Simulation summary

- hafnium cobalt nitride Hf₂CoN in #63, uniaxially strained by -2.4% along [010], zero transverse strain: r²SCAN density of states within about 0.2 eV of the Fermi level 0.610 states/eV per atom, energy relative to the unstrained cell 8.636 meV/atom, uniaxial stress, positive in tension -8.683 GPa
- vanadium zirconium titanium nitride V₂ZrTiN₄ in #65: r²SCAN-L (remark: not the ground state; doubtful) density of states within about 0.2 eV of the Fermi level 0.712 states/eV per atom
- intermetallic SrPdZn in #187: MS2 (remark: doubtful: the cell isn't fully relaxed) density of states within about 0.2 eV of the Fermi level 2.591 states/eV per atom, mean Fermi velocity 1.148 10⁵ m/s
- L12 AlPt₃, +1.6% biaxial strain in (110), no Poisson relaxation: r²SCAN-L density of states within about 0.2 eV of the Fermi level 0.758 states/eV per atom, mean Fermi velocity 3.734 10⁵ m/s, energy relative to the unstrained cell 11.78 meV/atom, mean in-plane stress, positive in tension 7.432 GPa
- α-VIr in Cmmm: WC (remark: doubtful: the average over energy may be far from the value at the Fermi level itself, and can even change the other way) density of states within about 0.2 eV of the Fermi level 0.642 states/eV per atom
- Si₅C₃ in #38: GGA-PBEsol density of states within about 0.2 eV of the Fermi level 0.252 states/eV per atom
- intermetallic AgCu₂Al₃ in #164: BLYP density of states within about 0.2 eV of the Fermi level 0.354 states/eV per atom
- barium antimonide Ba₂Sb in #139, under uniaxial strain of -1.5% in the [110] direction: HSE06 (remark: doubtful) density of states within about 0.2 eV of the Fermi level 0.381 states/eV per atom
- rock-salt NbC in #225: r²SCAN+D3(BJ) density of states within about 0.2 eV of the Fermi level 0.347 states/eV per atom, mean Fermi velocity 8.518 10⁵ m/s, Drude plasma energy (mean over directions) 7.721 eV, resistivity times mean free path, ρλ (mean over directions) 7.125 10⁻¹⁶ Ω m²
- ZrNbSe4 in I-4m2, -1% uniaxial strain along [001]: LDA density of states within about 0.2 eV of the Fermi level 0.369 states/eV per atom, energy relative to the unstrained cell 0.581 meV/atom, uniaxial stress, positive in tension -0.782 GPa
- Ta4V2C3 in P3m1, on the lattice of Ta4Nb2C3: rev-vdW-DF2 density of states within about 0.2 eV of the Fermi level 0.372 states/eV per atom
- barium palladium platinum germanide Ba₂PdPtGe₆ in #38: HSE06 density of states within about 0.2 eV of the Fermi level 0.305 states/eV per atom
- HgPb2Sn2Te5 in Imm2: HSE06 density of states within about 0.2 eV of the Fermi level 0.166 states/eV per atom
- palladium germanide PdGe₂ in #58: WC density of states within about 0.2 eV of the Fermi level 0.351 states/eV per atom
- intermetallic Be₅Ti in #191, same cell size and shape as Be₅Hf: r²SCAN density of states within about 0.2 eV of the Fermi level 0.318 states/eV per atom, Drude plasma energy (mean over directions) 3.267 eV, Drude plasma energy (in the basal plane) 3.231 eV, Drude plasma energy (along c) 3.337 eV, resistivity times mean free path, ρλ (mean over directions) 18.05 10⁻¹⁶ Ω m², resistivity times mean free path, ρλ (in the basal plane) 17.02 10⁻¹⁶ Ω m²
- Au3CuAg2 in C2/m, -1.5% uniaxial strain along [010]: MGGAC density of states within about 0.2 eV of the Fermi level 0.248 states/eV per atom
- intermetallic KIn₂ in #74: HSE06 density of states within about 0.2 eV of the Fermi level 0.530 states/eV per atom
- ZrHf₂CN₂ in #107: HSE12s+SOC density of states within about 0.2 eV of the Fermi level 0.204 states/eV per atom
- niobium platinum silicide Nb₂PtSi₂ in #71: SCAN density of states within about 0.2 eV of the Fermi level 0.324 states/eV per atom
- intermetallic MnRh₂Al₃ in #123, (001)-plane biaxial strain: +1.5%: LDA density of states within about 0.2 eV of the Fermi level 0.463 states/eV per atom, spin polarisation near the Fermi level -64.85 %, largest spin moment on one atom 1.446 μB, energy relative to the unstrained cell 5.983 meV/atom, mean in-plane stress, positive in tension 5.214 GPa
- Ca2Pd3Ga in R-3m: LDA density of states within about 0.2 eV of the Fermi level 0.390 states/eV per atom
- BaSrPdAg in Amm2: LAK density of states within about 0.2 eV of the Fermi level 0.492 states/eV per atom, mean Fermi velocity 5.044 10⁵ m/s
- full-Heusler SnCo₂Ti: PBEsol+SOC density of states within about 0.2 eV of the Fermi level 0.391 states/eV per atom, largest spin moment on one atom 1.029 μB, largest orbital moment on one atom, in size 0.039 μB; vs experiment: ordered moment = 1.03 μB (for Co, Moment per Co)
- intermetallic Mo₃IrCuAl₃ in #156: TM (remark: doubtful: the average over energy may be far from the value at the Fermi level itself, and can even change the other way) density of states within about 0.2 eV of the Fermi level 0.535 states/eV per atom